PBEsol gives ordered In0.625Ga0.125Al0.25P (Fmm2) a hole effective mass (harmonic mean over directions) of 0.203 m_e and a ΔE_mix vs. I-42m In3AlP4 and I-42m Ga3AlP4 of 8.925 meV atom⁻¹.
HSEsol gives a neutral Si-site vacancy (V(Si)) (site 2 of 5) in ordered Sn0.125Si0.875 (Cmm2) (24-atom cell) a theoretical energy gap between occupied and unoccupied states of 0.062 eV.
PET-OMAD-S (machine-learned potential) gives TaVO5 (P21/m) a V/N of 12.8 Å3/atom. In the lab, TaVO5 (Pnma) shows a volume of 16.19 Å³/atom (diffraction).
PET-MAD-S 1.6 (machine-learned potential) gives a free-standing 2D crystal of MoSeTe (P2_1/m) (1 layer) (remark: doubtful: it includes the strain energy of another functional's geometry) a ΔEf of -0.51 eV per atom.
LDA gives a (111) slab of silicon (Si) (9.4 Å film, hydrogen-capped) a theoretical minimum direct energy gap of 1.723 eV. Measurements on bulk Si (Fd-3m) find a smallest direct gap of 3.5 eV (single crystal, approximate).
PET-OMat-S (machine-learned potential) gives Ag on the Cd site (Ag(Cd)) in ordered Mg0.5Cd0.5S0.5Se0.5 (P3m1) (1 in 9) a ΔE_sub of 1.37 eV.
PBE0@PBE gives an ordered In0.5Ga0.5N(010) slab (Cm) (8.4 Å film) a theoretical minimum direct energy gap of 2.413 eV. In the lab, In0.5Ga0.5N (alloy, wurtzite, P63mc) shows a band gap of 1.75 eV (film, 295 K, optical absorption).
r2SCAN+rVV10 predicts that a rutile vanadium dioxide(100) slab (P4_2/mnm) (9.1 Å film) (remark: doubtful: it includes the strain energy of another functional's geometry) has a surface energy of 0.96 J m-2.
PBEsol predicts that a fluorite-type PtSn2(111) slab (7.6 Å film) has an average DOS within approximately ±0.2 eV of the Fermi level of 0.517 states/eV per atom.
LDA gives a MnP-type platinum monogermanide(001) slab (6.0 Å film) a ⟨dNN⟩ of 2.480 angstrom, a geometric slab thickness excluding atomic radii of 5.116 angstrom and a minimum distance between any two atoms of 2.454 angstrom.
r2SCAN predicts that the (110) surface of MgHfN2 (I-42d) (8.6 Å film) has an E_vac − E_VBM of 4.07 eV.
r2SCAN predicts that ordered Hf0.25Ti0.75Si (Pm) has an a of 5.059 angstrom, a unit-cell parameter b of 3.666 angstrom, a c-axis lattice parameter of 6.614 angstrom and an angle between the a and c axes of the conventional cell of 90.50 deg.